DFT results

Compound; Symmetry; Method; Remark; Volume [Å3/atom]; experimental value
Zr3CoAl3Sn2; P-62m; MACE-MPA-0 (machine-learned potential); -; 18.9; -
Ga3MoZr4; I4/mcm; HSE06; -; 18.7; -
Ag2TcI6; R-3; rVV10; -; 32.5; -
AgIn4Rh5; P4/mmm; MACE-MPA-0 (machine-learned potential); -; 16.9; -
Mn3NbTaTi; I4/mmm; MACE-MPA-0 (machine-learned potential); -; 14.0; -
Mg2S2Te3Zn3; R3m; r²SCAN; -; 26.4; -
Ba2CaPbTi4O12; Fmm2; r²SCAN+rVV10; -; 12.4; -
Mo2TaW; P4/mmm; EAM (force field); -; 16.3; -
At7Cd4Cl; P1; HSE06; -; 47.9; -
Al2CSc4SiZr2; I4/mmm; PET-OMAD-S (machine-learned potential); -; 20.4; -
Cu2GeMgSe4; I-42m; HSE06; -; 22.9; -
C6Hf5Sc; C2/m; r²SCAN; -; 12.5; -
Se2Te; C2; SCAN+rVV10; doubtful: it relaxed to a cell whose proportions differ from the given one's by over 8%; 28.4; -
MgPd5Zn2; I4/mmm; r²SCAN; -; 14.6; -
AgCuGeSe3; Cc; PET-MAD-S 1.6 (machine-learned potential); -; 23.6; -
AgCd2Cu3I8; C2; PBEsol; -; 32.9; -
PtPdTe4; C2/m; MACE-MPA-0 (machine-learned potential); -; 25.8; -
Br5Cs2HfI; I4mm; HSE06; -; 40.0; -
Co3Fe2Ga4Hf2Ir4Ni; Fmm2; MACE-MPA-0 (machine-learned potential); -; 14.0; -
Ca2La2Ir8As7P; I4mm; PBEsol; -; 18.6; -
Cd2HfSnO6; P21/c; SevenNet-0 (machine-learned potential); -; 12.7; -
Cu4MnS5; I-4; PBEsol; -; 16.8; -
Ag3CoZr4; P4/mmm; EAM (force field); -; 19.3; -
AuIn3; Fm-3m; PET-OMAD-S (machine-learned potential); -; 22.8; -
GaNb2O8Sc; P-1; r²SCAN; -; 11.2; -
La3Li3Sb4; I-43d; PBEsol; -; 24.2; -
Al8TaTi2W; Pm; PBEsol; -; 15.4; -
AgCu4Ni2Pt; Pmm2; r²SCAN+rVV10; -; 12.3; -
CsRbH2Cl4; I422; r²SCAN; -; 28.5; -
Pu2Rh2In; P4/mbm; r²SCAN; -; 21.4; -
Gd2Si2O7; P21/c; r²SCAN; -; 13.3; Gd2Si2O7 (P-1): volume 12.29 Å³/atom (diffraction)
Cr3C2; R-3c; r²SCAN; -; 9.3; Cr3C2 (Pnma): volume 9.02 Å³/atom (diffraction)